DFT results

1. SnSi5Ge6 in P3m1, neutral Ge vacancy (site 5 of 6), 36-atom cell, from the pure elements: SevenNet-0 (machine-learned potential) (remark: doubtful) formation enthalpy 2.49 eV
2. trigonal GeSi11 in P3m1, point defect Al_Ge, 1 out of 4: LDA a-axis lattice constant 3.821 Å, c-axis lattice parameter 19.02 Å, mean dopant-site bond length (CN = 4) 2.403 Å, lattice volume change on a per-atom basis 0.277 %
3. trigonal ordered Si0.5Ge0.5 in P3m1, (11-20) surface, 4.0-Å-thick slab passivated with hydrogen: PBE electron affinity 2.97 eV
4. 2H-ZnSe, (10-10) surface, film thickness 6.9 Å: PBEsol VBM depth below vacuum 5.67 eV [experiment: ZnSe (F-43m): ionisation energy 6.82 eV (vacuum-cleaved surface)]
5. orthorhombic lead cadmium tin selenide Pb3CdSn2Se6 in Cmmm: WC mean density of states in a window of roughly ±0.4 eV centred on EF 0.079 states/eV per atom
6. monoclinic Rh-Ni-Al compound RhNi2Al3 in C2/m: PBEsol a-axis lattice constant 8.335 Å, lattice parameter b 5.692 Å, c-axis lattice parameter 6.513 Å, crystallographic density Dx 6.779 g/cc, mean nearest-neighbour distance 2.495 Å, β angle of the conventional unit cell 107.2 deg
7. rhombohedral WSSe in R3m, nanosheet, 1 monolayer: PBE+D3(BJ) (remark: doubtful) electron affinity 3.24 eV
8. Cu2Sb-type MnAlGe in P4/nmm, (100) surface, film thickness 7.7 Å: MACE-MPA-0 (machine-learned potential) surface energy per unit area 1.42 J/m²
9. MnP-type PdGe in Pnma, (010) surface, film thickness 3.5 Å: PBEsol mean density of states in a window of roughly ±0.4 eV centred on EF 0.577 states/eV per atom
10. thortveitite-type Mn2P2O7: WC (remark: not the ground state) maximum local spin moment 4.593 Bohr magnetons
11. hexagonal Ag-Zn compound AgZn3 in P-6m2, (11-20) surface, film thickness 5.7 Å: MACE-MPA-0 (machine-learned potential) surface energy per unit area 0.70 J/m²
12. Ta2NbSi6 in C222, neutral Ta-on-Nb antisite, 36-atom cell, from the pure elements: PET-OMat-S (machine-learned potential) formation enthalpy 0.23 eV
13. tetragonal ordered In0.5Ga0.5N in P-4m2, point defect Ge_Ga, (001)-oriented, in-plane biaxial strain of -2%, 1 of 8 sites doped: PET-OMat-S (machine-learned potential) substitutional energy 0.64 eV
14. ZrTiN in Pmn21, (100) surface, 4.7 Å film: PBE (remark: doubtful: it includes the strain energy of another functional's geometry) surface energy per unit area 2.37 J/m²
15. TaNb5N6 in Pmm2, neutral Nb vacancy (site 1 of 3), 24-atom cell, from the pure elements: optB88-vdW (remark: doubtful: it includes the strain energy of another functional's geometry) formation enthalpy 3.95 eV
16. W5Mo in Cmmm, Ta substituting for W (site 2 of 3), 10% Ta: PBE a-axis lattice constant 3.192 Å, lattice parameter b 4.514 Å, c-axis lattice parameter 13.53 Å, mean dopant-site bond length (CN = 8) 2.784 Å, lattice volume change on a per-atom basis 0.883 %
17. tetragonal Sc-Ni-Sn compound Sc2Ni2Sn in P4/mbm, (100) surface, film thickness 10.5 Å: LDA surface energy per unit area 1.74 J/m²
18. rhombohedral ScSbSeTe2 in R3m, point defect Cl_Te (next to 3 Sc), x_Cl = 12.5%: PBE+D3(BJ) mean density of states in a window of roughly ±0.4 eV centred on EF 0.269 states/eV per atom
19. MgSnSTe in R3m, (11-20) surface, 6.1 Å film: PBE calculated VBM–CBM gap 1.43 eV
20. m-ZrO2, (010) surface, film thickness 10.5 Å: PBE VBM depth below vacuum 3.62 eV
21. 1T-TiSe2, nanosheet, 1 monolayer: PBE vacuum work function 5.25 eV
22. ordered Al0.5Ga0.5N, nanosheet: HSE06 (remark: doubtful: it includes the strain energy of another functional's geometry) alloy formation energy referenced to the corresponding AlN and GaN sheets 2.887 meV atom⁻¹
23. monoclinic In3GaN3As in Cm: PET-OMAD-S (machine-learned potential) bulk modulus B0 98 GPa
24. monoclinic ordered In0.5Al0.25Ga0.25P in Cm, (010) surface, film thickness 10.1 Å: PBE0@PBE calculated VBM–CBM gap 2.43 eV [experiment: bulk In0.5Al0.25Ga0.25P (alloy, F-43m): band gap 2.25 eV (disordered alloy, at direct-indirect crossover composition)]
25. tetragonal molybdenum niobium oxide MoNbO4 in P-421m: PBE calculated VBM–CBM gap 0.00 eV
26. Hf5Zr2N7 in C2/m: PBE E_f -1.76 eV atom⁻¹
27. YAlO3 in R32: MACE-MPA-0 (machine-learned potential) VRH shear modulus G 75.20 GPa, isotropic Young's modulus in the Voigt–Reuss–Hill (VRH) scheme 197.1 GPa, elastic stiffness coefficient c11 305.6 GPa, elastic stiffness coefficient c12 140.6 GPa, elastic stiffness coefficient c13 114.1 GPa, elastic stiffness coefficient c33 234.0 GPa
28. rhombohedral titanium tin sulfide TiSn3S8 in R-3m, neutral point defect Sn_i, 24 atoms per supercell, pure elements as reference: PBE formation enthalpy -0.63 eV
29. rhombohedral WS2, nanosheet, number of layers: 2: LDA (remark: doubtful) electron affinity 4.16 eV
30. hexagonal scandium silver oxide ScAgO2 in P63/mmc, neutral point defect Ag_Sc, 32-atom supercell: PBE (remark: doubtful: the moment doesn't fit the electron count, so bands are partly filled on this k-mesh) calculated largest eigenvalue gap in the neighborhood of the Fermi level 1.311 eV, calculated energy gap between occupied and unoccupied states 0.000 eV [experiment: undoped ScAgO2 (R-3m): optical gap 3.8 eV (powder, diffuse reflectance)]
31. rhombohedral scandium yttrium oxide ScYO3 in R3c: r2SCAN calculated largest eigenvalue gap in the neighborhood of the Fermi level 5.130 eV, calculated energy gap between occupied and unoccupied states 5.130 eV [experiment: ScYO3 (amorphous): band gap 6.0 eV (film)]
32. cubic Ta-W-Mo compound TaWMo2 in Fm-3m: LDA (VWN) mean density of states in a window of roughly ±0.2 eV centred on EF 0.464 states/eV per atom, ⟨vF⟩ 7.275 10⁵ m/s